DFT results

r2SCAN+U and HSE06 gives monoclinic Mn5O8 [C2/m] an ε_s of 13.9.

r2SCAN gives melilite-type MgBa2Ge2O7 an ε_s of 8.5. When MgBa2Ge2O7 (P-421m) is measured, the static permittivity is 7.76 (polycrystal, microwave dielectric measurement).